Calculated properties

With PET-OMat-S (machine-learned potential), we obtain for the (100) surface of NiFe (C2/m) (16.4 Å film) a γ_surf of 2.05 J m⁻².
With PBEsol, we obtain for AlCoMnSi (No. 216) a lattice constant a of 5.582 Å, a density of 6.453 g/cm3, a ⟨dNN⟩ of 2.417 Å and a minimum nearest-neighbour distance of 2.417 Å.
Calculations on spinel trizirconium tetranitride with WC yield a computed bandgap energy of 0.51 eV. Experiment gives Zr3N4 (cubic Th3P4 type, I-43d) a band gap of 1.6 eV (direct; spectroscopy combined with theory, soft X-ray spectroscopy).
Calculations on a sheet of WSTe (No. 186) (1-layer) with optB88-vdW yield a computed bandgap energy of 1.35 eV.
Calculations on BiSb₃Se₃Te₃ (No. 8) with PBE+D3(BJ) yield a computed HOMO-LUMO gap of 0.034 eV.
With GLLB-SC, we obtain for GaInSe₂ (No. 186) a hole effective mass mh* harmonically averaged over directions of 0.212 m₀.
Calculations on Zn5S2Se3 (I-4m2) with Stillinger-Weber (force field) yield an average volume per atom of 21.7 A^3/atom.
Calculations on a (001)-oriented B1 lead monotelluride surface (film thickness 9.8 Å) with LDA yield an E_vac − E_CBM of 4.11 eV. When PbTe (Fm-3m) is measured, the electron affinity is 4.6 eV (photoemission).